Calculated properties

Task: estimate the rSCAN result for rock-salt LiCl (space group Fm-3m).
Answer: theoretical band gap 7.4 eV
Experimentally, LiCl (Fm-3m) has a band gap of 9.4 eV.

Task: estimate the PBE+D4 result for a (100) slab of orthorhombic HgZn2S2Se (space group #44) (7.9 Å film).
Answer: theoretical band gap 1.6 eV